Simulation summary

When AlBN₂ (space group R3m) (+1% isotropic strain within the (0001) plane) is calculated with r²SCAN, the strain-induced change in total energy is 2.708 meV/atom and the mean in-plane stress σ∥ (positive = tensile) is 5.722 GPa. When NbWS₂Te₂ (space group P3m1) (uniaxial strain ε = +1.5% along [112̄0]) is calculated with PBE+D3(BJ), the mean atomic volume is 21.5 A^3/atom. When PbCaSn₂O₆ (space group P4/mmm) is calculated with GGA-PBEsol (remark: doubtful), the directionally averaged hole effective mass (harmonic mean) is 1.492 m0. In the lab, unstrained CoFe (Pm-3m) shows a volume of 11.66 Å³/atom (diffraction). When B2 CoFe (space group Pm-3m) (+0.8% uniaxial strain along [001]) is calculated with SevenNet-l3i5 (machine-learned potential), the mean atomic volume is 11.5 A^3/atom.